{"compound": "Mn3Sn", "space_group": "P63/mmc, #194", "measured": "bulk modulus 64.5 GPa (hexagonal kagome, antiferromagnetic, single crystal, 300 K, resonant ultrasound spectroscopy)", "method": "SCAN", "compression modulus [GPa]": 45}
{"compound": "Y-124 (Ba2YCu4O8)", "measured": "bulk modulus 112 GPa (powder, fitted with B' = 8, high-pressure X-ray diffraction)", "method": "DFT (PBE)", "compression modulus [GPa]": 102}
{"compound": "tetragonal ZnF2", "measured": "bulk modulus 105.2 GPa (adiabatic)", "method": "BLYP", "compression modulus [GPa]": 90}
{"compound": "Cs2KMnF6", "space_group": "Fm-3m, #225", "method": "B3LYP", "compression modulus [GPa]": 32}